Simulation summary

| compound | space group | system | measured | theory | remark | result |
|---|---|---|---|---|---|---|
| ZrGeO4 | I-4m2 | at 4 GPa | ZrGeO4 (I41/a) at ambient pressure: volume 10.41 Å³/atom (diffraction) | rigid-ion Morse (force field) | doubtful: it relaxed to a cell whose proportions differ from the given one's by over 8% | cell volume per atom 12 Å^3/atom |
| LiHgP | F-43m | - | - | PET-MAD-S 1.6+D3(BJ) (machine-learned potential) | - | cell volume per atom 19 Å^3/atom |
| thenardite (Na2SO4) | Fddd, No. 70 | +1.5% biaxial strain in the (001) plane | unstrained Na2SO4 (Fddd): volume 12.67 Å³/atom (diffraction) | PBEsol | - | cell volume per atom 13 Å^3/atom |
| SnMoS4 | P-6m2 | +4.5% uniaxial strain along [0001] | - | LDA | without LO-TO splitting | ω_max(Γ) 432 cm⁻¹ |
| CuZn4 | C2/m, No. 12 | +1% uniaxial strain along [100] | - | PBE | - | longest Cu–neighbour distance in the first coordination sphere 2.732 Å; mean lateral strain ε_lat -0.231 % |
| MnFePdNi5 | Amm2, No. 38 | - | - | MACE-MPA-0 (machine-learned potential) | - | cell volume per atom 12 Å^3/atom |
| B1 GaN | - | - | bulk modulus 208 GPa (NaCl type, high-pressure phase, equation-of-state fit, high-pressure X-ray diffraction) | PBE | - | B0 212 GPa |
| InB3P4 | P-43m, No. 215 | - | - | HSEsol | - | theoretical smallest valence-to-conduction band gap at the same k-point 0.502 eV |
| NaTlSb2Se4 | C2/m, No. 12 | - | - | PET-OMAD-S (machine-learned potential) | - | cell volume per atom 26 Å^3/atom |
| ordered GaTe0.5Se0.5 | R3m, No. 160 | - | GaTe0.5Se0.5 (alloy, monoclinic, C2/m): band gap 1.8 eV (nanostructure, photoluminescence) | PBE0 | - | theoretical smallest valence-to-conduction band gap at the same k-point 1.437 eV |
| YScAlN3 | P3m1, No. 156 | +1.6% uniaxial strain along [1-100] | - | LDA | - | mh* (harmonic average over directions) 0.425 mₑ |
| SnS2 | Fd-3m, No. 227 | -0.5% biaxial strain in the (001) plane | unstrained SnS2 (P-3m1): highest zone-centre phonon 339 cm⁻¹ (single crystal, room-temperature far-infrared reflectivity) | PBE | without LO-TO splitting | ω_max(Γ) 305 cm⁻¹ |
| ordered PdRuGe0.5Si0.5 | P-6m2, No. 187 | - | - | MACE-MPA-0 (machine-learned potential) | - | minimum optical phonon frequency ω_min at the Γ point (imaginary modes negative) 24.58 cm⁻¹ |
| ordered Ga0.5Al0.5BN2 | P3m1, No. 156 | - | - | MACE-MPA-0 (machine-learned potential) | - | cell volume per atom 8 Å^3/atom |
| Rb2PbSnCl6 | P4/mmm, No. 123 | - | - | revPBE+D3(BJ) | - | conduction-band effective mass 0.23 mₑ |
| ordered MoS0.5Se1.5 | P-3m1, No. 164 | P-3m1 order with 5% unlike pairs | - | rev-vdW-DF2 | doubtful: it includes the strain energy of another functional's geometry | ΔE relative to the P3m1 configuration 1.484 meV/atom |
| SnTe | Pnma, No. 62 | - | SnTe (Fm-3m): band gap 0.18 eV | LDA | - | theoretical band gap 0.0 eV |
| ScPb2TaO6 | Amm2, No. 38 | +2% biaxial strain in the (001) plane, other dimensions held | - | rev-vdW-DF2 | - | theoretical band gap 2.9 eV |
| CrFe3O6 | R3, No. 146 | - | - | PBE | - | crystal density 5.199 g/cm3; average nearest-neighbor distance 1.940 Å; lattice parameter along the a axis 5.026 Å; lattice parameter c 13.82 Å; average distance from the Cr site to its 6 nearest neighbors 1.968 Å |
| YAlN2 | P3m1, No. 156 | - | - | PET-OMat-S+D3(BJ) (machine-learned potential) | without LO-TO splitting | ω_max(Γ) 797 cm⁻¹ |
| Ag2PdSn | Pm, No. 6 | - | - | r2SCAN | - | electronic DOS in a window of about ±0.2 eV centered on the Fermi energy 0.350 states/eV per atom |
| perovskite KMgF3 | Pm-3m | -1.5% uniaxial strain along [110] | - | PBEsol | - | theoretical smallest valence-to-conduction band gap at the same k-point 7.470 eV |
| ordered Ta0.5Nb0.5P | P-6m2, No. 187 | - | - | PET-MAD-S 1.6 (machine-learned potential) | - | single-crystal elastic constant C44 168.5 GPa |
| α-Ta2C | P-3m1, No. 164 | +2% biaxial strain in the (0001) plane, other dimensions held | - | SevenNet-0 (machine-learned potential) | without LO-TO splitting | ω_max(Γ) 538 cm⁻¹ |
| L12 TiPd3 | Pm-3m, No. 221 | - | - | PBEsol | doubtful | electronic DOS in a window of about ±0.2 eV centered on the Fermi energy 0.323 states/eV per atom |
| ZnSiN2 | P-6m2, No. 187 | at 2 GPa | - | rev-vdW-DF2 | - | electronic DOS in a window of about ±0.2 eV centered on the Fermi energy 0.381 states/eV per atom; Fermi velocity averaged over the Fermi surface 3.485 10⁵ m/s |
| TiW3 | Ama2, No. 40 | - | - | r2SCAN | - | ΔEf 0.1 eV/atom |
| Nd2ZnVO6 | P4/mmm, No. 123 | - | - | PET-OMat-S (machine-learned potential) | - | cell volume per atom 12 Å^3/atom |
| full-Heusler Co2FeAl | - | +0.5% uniaxial strain along [001] | CoFe0.5Al0.5 (Pm-3m): ordered moment 2.68 μB (film, 10 nm, for Fe, 300 K, XMCD sum rules) | vdW-DF-cx | - | Fermi velocity averaged over the Fermi surface 5.982 10⁵ m/s; maximum spin magnetic moment on a single atom 2.781 μB |
| Mg3P2 | Pn-3m, No. 224 | +1.5% biaxial strain in the (111) plane | unstrained Mg3P2 (Ia-3): band gap 1.6 eV (approximate value) | GW (G₀W₀@PBE) | - | theoretical smallest valence-to-conduction band gap at the same k-point 1.664 eV |
| LaLuAl2O6 | P4/mmm, No. 123 | at 5 GPa | - | PBEsol | - | cell volume per atom 10 Å^3/atom |
| Pt2LaZn | P4/mmm, No. 123 | - | - | PBEsol | - | electronic DOS in a window of about ±0.2 eV centered on the Fermi energy 0.419 states/eV per atom; Fermi velocity averaged over the Fermi surface 6.192 10⁵ m/s |